First-principles data

crystal & space group & measured & functional & remark & average volume per atom [Å^3/atom] \\
\hline
In6AlGaSe6S2 & P1 & - & HSE06+D3 & - & 28 \\
Na2Cu2CrTe4 & C2/m & - & r2SCAN meta-GGA & - & 25 \\
FFeO$_3$Te & P2$_1$/c, no. 14 & volume = 13.11 Å³/atom (293 K, diffraction) & PET-OMat-S (machine-learned potential) & not the ground state & 14 \\
Cl$_4$Cs$_2$Yb & I4/mmm, no. 139 & - & HSE06 hybrid DFT & - & 37 \\